DFT results

Compound & Space group & Case & expt. & Functional & Remark & Result \\
\hline
trigonal MgAs$_2$O$_6$ & P$\bar{3}$1m & - & - & r2SCAN+rVV10 & - & formation energy -1.84 eV per atom \\
tetragonal Sc$_2$Zr$_5$Cd$_9$ & P4/mmm & - & - & r2SCAN meta-GGA & - & spin polarisation of the current, negative for the minority spin 0.0 %; lowest plasma frequency of any direction 1.86 eV; highest plasma frequency of any direction 2.41 eV; resistivity times mean free path 28.6 10⁻¹⁶ Ω m²; resistivity times mean free path, along the best axis 25.2 10⁻¹⁶ Ω m²; resistivity times mean free path, along the worst axis 38.9 10⁻¹⁶ Ω m² \\
Ti3Se4 & P63/m & - & - & r2SCAN meta-GGA & - & density 5.00 g/cm³; energy above competing phases -31 meV/atom; cohesive energy 4.82 eV/atom; states at Fermi level 0.38 per eV per atom \\
rhombohedral CsYTe$_2$ & R3m & - & - & r2SCAN+rVV10 & - & density 5.08 g/cm³; energy above competing phases 12 meV/atom; cohesive energy 4.19 eV/atom \\
orthorhombic YAu$_3$ & Pmmn & - & - & r2SCAN meta-GGA & - & density 14.24 g/cm³; energy above competing phases -27 meV/atom; cohesive energy 4.36 eV/atom; states at Fermi level 0.32 per eV per atom \\
CaCu2Al2 & I4/mmm & - & - & r2SCAN meta-GGA & - & resistivity at 300 K of a square wire 8 nm wide in r2SCAN 17.1 μΩ cm \\
orthorhombic Rb$_2$Li$_3$GaO$_4$ & Ibam & - & - & r2SCAN meta-GGA & without LO-TO splitting & highest zone-center phonon 662 cm⁻¹ \\
Li4PdF2 & P3m1 & - & - & r2SCAN meta-GGA & - & magnetic moment 0.00 μB per atom \\
orthorhombic NiAlSi & Pnma & - & - & r2SCAN meta-GGA & - & share of sunlight that a flat surface absorbs 39 %; plasmonic quality −ε1/ε2 at 633 nm 0.00; reflectance at 633 nm 52 %; transmittance of daylight through a film 10 nm thick 18 %; contrast of the reflectance between polarisations at 633 nm 7 points; redness a* less yellowness b* -3 \\
tetragonal Rb$_2$CaSiO$_4$ & I$\bar{4}$ & - & - & r2SCAN meta-GGA & - & volume 17.8 Å³ per atom \\
orthorhombic NaAuS & Cmcm & - & - & r2SCAN+rVV10 & - & volume 22.3 Å³ per atom \\
tetragonal Li$_4$PdH$_2$F$_2$ & I4/mmm & - & - & r2SCAN meta-GGA & - & magnetic moment 0.00 μB per atom \\
trigonal Rb$_2$PtF$_6$ & P$\bar{3}$m1 & - & - & r2SCAN meta-GGA & - & magnetic moment 0.00 μB per atom \\
rhombohedral Tl$_5$Se$_3$ & R$\bar{3}$m & - & - & DFT (PBEsol) & - & logarithmic mean energy of the phonons that couple 6.4 meV; London penetration depth without defects 77 nm; coherence length without defects 667 nm; product of λ and the phonons' mean square energy 44 meV² \\
Lu2IrPd & P4/mmm & - & - & r2SCAN meta-GGA & the magnetic order is undecided & largest atomic moment 0.20 μB; magnetisation 0.00 T; size of the spin polarisation at Fermi level 0.0 %; lead of parallel spins over the best other order -1 meV per magnetic atom \\
cubic Li$_2$RhPb & F$\bar{4}$3m & - & - & r2SCAN meta-GGA & - & share of sunlight that a flat surface absorbs 31 %; plasmonic quality −ε1/ε2 at 633 nm 0.80; reflectance at 633 nm 63 %; transmittance of daylight through a film 10 nm thick 43 %; contrast of the reflectance between polarisations at 633 nm 0 points; ratio of the second-greatest to the greatest of the three principal plasma energies 1 \\
Ba2NbN3 & C2/c & - & - & HSE06 hybrid DFT & - & calculated band gap 2.91 eV \\
cubic NiRhBe$_2$ & Fm$\bar{3}$m & - & - & DFT (PBEsol) & - & phonon-limited resistivity at 300 K 3.8 μΩ cm \\
orthorhombic Ca$_2$Ti$_3$O$_8$ & Cmm2 & - & - & r2SCAN, of the electrons alone, at long wavelengths & - & refractive index 2.009; birefringence 0.157 \\
hexagonal MgGa$_2$N$_2$ & P6$_3$/mmc & - & - & HSE06 hybrid DFT & - & volume 11.6 Å³ per atom \\
tetragonal Sn$_3$Sb$_2$Te$_3$ & P4/mmm & wavelength: 633, thickness: 10 & - & PBE, for the best-conducting or the mean polarisation & - & energy of the lowest plasmon for the best-conducting or the mean polarisation 5.26 eV \\
YNi2RhPt2 & Cmmm & - & - & r2SCAN meta-GGA & - & density 12.19 g/cm³; energy above competing phases 45 meV/atom; cohesive energy 5.60 eV/atom; states at Fermi level 0.67 per eV per atom \\
LiCaFeAs2 & Cmc21 & - & - & r2SCAN meta-GGA & - & hole mass in the heaviest direction 4.81 mₑ; holes' distance to the next band at their edge 0.03 eV; electrons' least distance to the next band, among the states near their edge 0.12 eV; holes' least distance to the next band, among the states near their edge 0.00 eV; distance from the electrons' edge to the other spin's 0.00 eV; distance from the holes' edge to the other spin's 0.00 eV \\
CaSnN₂ & P6₃/mmc & - & CaSnN2 (R-3m): band gap = 2.3 eV (UV-vis diffuse reflectance) & HSE06 hybrid DFT & - & calculated least direct gap 2.67 eV \\
rhombohedral MgAl$_2$S$_4$ & R$\bar{3}$m & - & - & r2SCAN meta-GGA & - & depth of absorption at 30.4 nm by TDDFT 417.7 nm; depth of absorption at 58.4 nm by TDDFT 25.9 nm; reflectance at 30.4 nm by TDDFT 0.18 %; reflectance at 58.4 nm by TDDFT 8.2 %; depth of absorption at 30.4 nm over that at 58.4 nm 16.2 \\
tetragonal ordered K$_{0.5}$Na$_{0.5}$Cl & I4$_1$/amd & - & - & r2SCAN+rVV10 & - & static dielectric constant 8.2 \\
orthorhombic YbBr$_2$ & Pbcn & - & YbBr2 (Pnnm): volume = 33.46 Å³/atom (diffraction) & r2SCAN+rVV10 & - & volume 31.7 Å³ per atom \\
BeCN2 & Fmm2 & - & - & r2SCAN meta-GGA & - & static dielectric constant 4.6 \\
tetragonal Pb$_2$InI$_5$ & I4/mcm & - & - & r2SCAN+rVV10 & - & hole mass in the heaviest direction 1.04 mₑ; holes' distance to the next band at their edge 0.70 eV; electrons' least distance to the next band, among the states near their edge 0.44 eV; holes' least distance to the next band, among the states near their edge 0.15 eV; limited density-of-states mass of the electrons 0.38 mₑ \\
rhombohedral K$_4$CdP$_2$ & R$\bar{3}$m & - & - & DD-r2SCANH with spin-orbit coupling & - & calculated band gap 2.19 eV \\
BaMgAlI₇ & P1 & - & - & r2SCAN+rVV10 & - & volume 43.9 Å³ per atom \\
rhombohedral MgTeCl$_6$ & R$\bar{3}$ & - & - & r2SCAN+rVV10 & - & volume 26.5 Å³ per atom \\